crystal & symmetry & case & functional & remark & result & experimental value \\
\hline
rock-salt SnTe & Fm-3m & - & DFT-r2SCAN & - & atomic volume 32.3 Å^3/atom & volume = 31.45 Å³/atom (diffraction) \\
PbAl$_{2}$BaO$_{6}$ & P4/mmm & - & DFT-r2SCAN & - & atomic volume 11.2 Å^3/atom & - \\
Be$_{2}$CaSb$_{2}$ & P-3m1 & - & PET-OMAD-S (machine-learned potential) & without LO-TO splitting & highest optical phonon frequency at Γ 402 cm^-1 & - \\
NiCoFe$_{2}$ & P4/mmm & biaxial ε$_{∥}$ = -0.5%, (001) plane & DFT (LDA) & - & length of lattice vector a 2.402 Å; unit cell dimension c 6.925 Å; crystallographic density D$_{x}$ 9.535 g/cm³; mean nearest-neighbour (NN) spacing 2.401 Å; shortest Co–neighbor distance in the first coordination shell 2.401 Å; longest Co–neighbour distance in the first coordination sphere 2.402 Å & - \\
potassium hexabromoselenate (K$_{2}$SeBr$_{6}$) & Fm-3m & uniaxial strain ∥ [110]: -1% & DFT-PBE & doubtful & reciprocal of the direction-averaged inverse hole effective mass 1.141 mₑ & - \\
Ge$_{3}$Si$_{8}$C & Cm & uniaxial strain ∥ [100]: -4.5% & GFN1-xTB (tight binding) & - & atomic volume 20.9 Å^3/atom & - \\
GaAl3N4 & P-43m & - & DFT-r2SCAN & - & CBM effective mass 0.45 mₑ & - \\
ordered PbS$_{0.5}$Se$_{0.5}$ & - & 2D sheet, under an in-plane biaxial strain of +0.5% & DFT-PBEsol & - & electron affinity 3.04 eV & - \\
TiTaNb2Ru4 & Amm2 & - & MACE-MPA-0 (machine-learned potential) & - & Hill-averaged shear modulus G$_{H}$ 77.16 GPa; E$_{VRH}$ 206.9 GPa; Poisson's ratio ν$_{H}$ in the Hill approximation 0.341; longitudinal acoustic velocity (polycrystalline average) 5.441 km s⁻¹; transverse elastic wave velocity in the polycrystal 2.675 km s⁻¹; θ$_{D}$^el 356.7 K & - \\
ordered Sn$_{0.5}$Ge$_{0.5}$ & Pmna & biaxial ε$_{∥}$ = -0.5%, (001) plane & WC & - & near-Fermi-level density of states (DOS, window half-width ≈ 0.2 eV) 0.097 states/eV per atom; total energy per atom referenced to zero strain 0.337 meV/atom; mean biaxial stress (tension positive) -0.403 GPa & - \\
ZrNa$_{2}$CaS$_{4}$ & Pc & - & DFT-HSE06 & - & calculated band-gap energy 2.73 eV & - \\
PtSn$_{3}$Se$_{8}$ & C2/m & biaxial ε$_{∥}$ = +1%, (001) plane & rev-vdW-DF2 & - & longest Pt–neighbour distance in the first coordination sphere 2.542 Å; relative change in the (001) interplanar spacing -0.467 % & - \\
lead metastannate (PbSnO$_{3}$) & Amm2 & - & DFT-PBE & - & atomic volume 14.2 Å^3/atom & PbSnO3 (Fd-3m): volume = 15.39 Å³/atom (diffraction) \\
ordered Ge$_{0.25}$Si$_{0.75}$ & R3m & - & HSEsol & - & calculated band-gap energy 1.01 eV & - \\
VTaS$_{5}$ & Pm & - & DFT-PBEsol & - & length of lattice vector a 4.592 Å; unit-cell parameter b 4.146 Å; unit cell dimension c 7.342 Å; crystallographic density D$_{x}$ 4.661 g/cm³; mean nearest-neighbour (NN) spacing 2.282 Å; conventional-cell β 91.51 degrees & - \\
Bi$_{2}$Mg$_{2}$Ca & P-3m1 & +3% [0001] uniaxial strain, lateral dimensions fixed & LDA (VWN) & - & reciprocal of the direction-averaged inverse hole effective mass 0.073 mₑ & unstrained Bi2Mg2Ca (P-3m1): hole mass = 0.46 m_e (single crystal, density-of-states mass from room-temperature Seebeck and Hall data) \\